Simulation summary

| formula | symmetry | experiment | theory | result |
|---|---|---|---|---|
| cubic thallium monochloride | Pm3̄m, no. 221 | band gap = 3.2 eV (single crystal, luminescence excitation spectra) | HSEsol | calculated band gap 2.58 eV |
| TbIG garnet | - | a = 12.436 Å (garnet, 298 K) | RPBE | lattice constant a 12.582 Å |